Calculated properties

Li₆NBr₃ in #225, at p = 8 GPa / rSCAN / volume: 14.8 Å³/atom; vs experiment: Li6NBr3 (Fm-3m) at ambient pressure: volume = 17.59 Å³/atom (diffraction)
Al₄In₂N₃Sb₃ in #156 / r2SCAN+rVV10 / density: 5.534 g/cm³ / mean distance to the nearest neighbour: 2.280 Å / lattice constant a: 3.236 Å / lattice constant c: 24.64 Å / mean distance from the In site to its first shell of neighbours: 2.201 Å
TiRuC in P-62m, on the lattice of ZrRuC / vdW-DF / density of states within about 0.2 eV of the Fermi level: 0.697 states/eV per atom
Pd₂BaSb₂ in #123 / PET-OMat-S (machine-learned potential) / shear modulus (Hill average): 24.90 GPa / Young's modulus (Hill average): 65.09 GPa / elastic constant C11: 107.4 GPa / elastic constant C12: 36.95 GPa / elastic constant C13: 37.88 GPa / elastic constant C33: 74.03 GPa
Li₂W₂O₇ (lithium ditungstate) in #2, under biaxial strain of +1% in the (001) plane / HSE06@PBE / calculated smallest direct gap: 5.436 eV; vs experiment: unstrained Li2W2O7 (P-1): optical gap = 4.03 eV (powder, absorption onset in UV-Vis diffuse reflectance)
Mg3As2O8 in P21/c / PBE+D3(BJ) / formation energy: -1.91 eV/atom; vs experiment: Mg3As2O8 (phase not stated): formation enthalpy = -712.6 kcal/mol, or -2.377 eV/atom (single crystal)
GaB7N8 in Imm2 / r2SCAN+D3(BJ) / hole mass (harmonic mean over directions): 0.785 m_e
MnLi₂N₂ in #164 / GGA-PBEsol / largest spin moment on one atom: 2.491 μB
WTaSe₄, 2D slab, in-plane uniaxial ε = +2%, ⊥ shortest lattice translation / GGA-PBE / density of states within about 0.2 eV of the Fermi level: 0.525 states/eV per atom / energy relative to the unstrained cell: 3.616 meV/atom / uniaxial stress, positive in tension: 1.795 N/m
ferroelectric orthorhombic zirconium oxide / LAK / calculated band gap: 4.61 eV; vs experiment: ZrO2 (phase not stated): band gap = 5.8 eV (gate oxide)
Rb2Pd3CrO6 in R-3m / PBE+U / largest spin moment on one atom: 2.930 μB
SnHfMg₄Si₂N₈ in #1, using the Mg₄SnGeSi₂N₈ cell parameters / GGA-PBE / calculated band gap: 3.03 eV